| Crystal | Symmetry | Case | Functional | Remark | Result | observed |
|---|---|---|---|---|---|---|
| SnGe | C2/m, monoclinic | +1.5% biaxial strain in the (001) plane | DFT-r2SCAN | doubtful: it includes the strain energy of another functional's geometry | energy relative to the unstrained cell 0.450 meV/atom | - |
| Sr2AsH | P4/mmm, tetragonal | - | DFT (LDA) | doubtful | density of states within about 0.2 eV of the Fermi level 0.030 states/eV per atom | - |
| Sr3Al2Sn2 | Immm, orthorhombic | - | DFT-PBEsol | - | longest distance from Sn to its first shell of neighbours 2.711 Å | - |
| In2GaSb2P | Imm2, orthorhombic | - | DFT-PBEsol | - | density 5.412 g/cm³; mean distance to the nearest neighbour 2.627 Å; lattice constant a 4.345 Å; lattice constant b 4.385 Å; lattice constant c 18.48 Å; mean distance from the P site to its 4 nearest neighbours 2.542 Å | - |
| CaZn3O4 | Cm, monoclinic | - | SevenNet-l3i5 (machine-learned potential) | - | volume 14 Å³/atom | - |
| CuIn2Al3O8 | Cm, monoclinic | - | DFT (LDA) | - | net magnetic moment 0.0 μB/atom | - |
| O3-NaCoO2 | R-3m | - | revPBE | - | calculated smallest direct gap 0.987 eV | - |
| Ge5C | P3m1, trigonal | - | MS2 | - | density of states within about 0.2 eV of the Fermi level 0.073 states/eV per atom | - |
| In2GaSb3 | I-4m2, tetragonal | - | PET-MAD-S 1.6 (machine-learned potential) | without LO-TO splitting | highest zone-center phonon frequency 202 cm-1 | - |
| BiSbSeTe2 | P21/m, monoclinic | - | PBE+D3(BJ) | - | formation energy -0.2 eV/atom | - |
| HgSiN2 | P-6m2 | - | LAK | - | density of states at the Fermi level 0.435 states/eV per atom; mean Fermi velocity 4.202 10⁵ m/s | - |
| PbHgS2 | R-3m | at 2 GPa | PET-OMAD-S (machine-learned potential) | - | volume 22 Å³/atom | - |
| GeSi5 | P3m1, trigonal | at 1 GPa | PET-OMAD-S (machine-learned potential) | without LO-TO splitting | highest zone-center phonon frequency 501 cm-1 | - |
| KLaHfO4 | P4/nmm, tetragonal | - | DFT-r2SCAN | doubtful | hole mass (harmonic mean over directions) 7.053 m_e | - |
| Ta | Fm-3m | - | DFT (LDA) | doubtful: the cell is unstable against strain in DFT | elastic constant C11 82.75 GPa; elastic constant C12 273.7 GPa; elastic constant C44 29.09 GPa | - |
| HfSi2Ge3 | Cm, monoclinic | - | DFT-PBE | - | density of states within about 0.4 eV of the Fermi level 0.308 states/eV per atom | - |
| CuSbS2 | C2/c, monoclinic | - | PET-OMAD-S (machine-learned potential) | - | volume 20 Å³/atom | CuSbS2 (Pnma): volume = 20.70 Å³/atom (diffraction) |
| VNbO4 | Cmmm, orthorhombic | +1.6% biaxial strain in the (001) plane | DFT-PBEsol | - | calculated band gap 0.0 eV | - |
| GaSe | - | sheet, -3% uniaxial strain in its plane, at right angles to a shortest lattice vector | DFT-PBE | - | mean distance to the nearest neighbour 2.467 Å; height between the outermost atoms 4.847 Å; shortest distance from Se to its first shell of neighbours 2.468 Å; longest distance from Se to its first shell of neighbours 2.490 Å; transverse strain in the plane 0.794 % | - |
| Ga2Al3P2As3 | Cm | - | DFT-r2SCAN | doubtful | mean electron effective mass 0.34 m_e | - |
| InAl2PAs2 | I-4m2, tetragonal | at 0.5 GPa | DFT-r2SCAN | doubtful | mean electron effective mass 0.34 m_e | - |
| NaSmS2 | P4/mmm, tetragonal | - | PET-OMat-S (machine-learned potential) | - | bulk modulus 60 GPa | - |
| pyrite-type ZnSe2 | Pa-3 | - | HSE06@PBE | - | calculated smallest direct gap 1.792 eV | - |
| fcc La | Fm-3m | - | PET-MAD-S 1.6 (machine-learned potential) | - | elastic constant C11 26.05 GPa; elastic constant C12 39.33 GPa; elastic constant C44 9.09 GPa | C11 = 34.5 GPa (fcc, single crystal, 298 K, metastable fcc phase), C12 = 20.4 GPa (fcc, single crystal, 298 K, metastable fcc phase), C44 = 18 GPa (fcc, single crystal, 298 K, metastable fcc phase) |
| alpha-Ga2O3 | - | -3% biaxial strain in the (0001) plane | PET-MAD-S 1.6 (machine-learned potential) | - | energy relative to the unstrained cell 27.65 meV/atom; mean in-plane stress, positive in tension -15.73 GPa | - |
| CaCd2ZnO4 | Pm, monoclinic | - | HSE06@PBE | - | calculated band gap 2.0 eV | - |
| Pb8SSe4Te3 | Pm, monoclinic | - | SCAN | - | mean electron effective mass 0.15 m_e | - |
| Cu3PBi | Pmm2, orthorhombic | - | SCAN | - | calculated band gap 0.0 eV | - |
| Ag2CuIn | P3m1, trigonal | at 4 GPa | DFT-PBEsol | - | density of states within about 0.4 eV of the Fermi level 0.293 states/eV per atom | - |
| Pb2MoO5 | C2/m | - | DFT-PBE | doubtful | mean electron effective mass 1.14 m_e | - |
| alpha-WP2 | - | - | DFT-PBE | - | density of states within about 0.2 eV of the Fermi level 0.275 states/eV per atom | - |
| Li6NBr3 | I4/m, tetragonal | - | PBEsol+D3(BJ) | - | volume 16 Å³/atom | Li6NBr3 (Fm-3m): volume = 17.59 Å³/atom (diffraction) |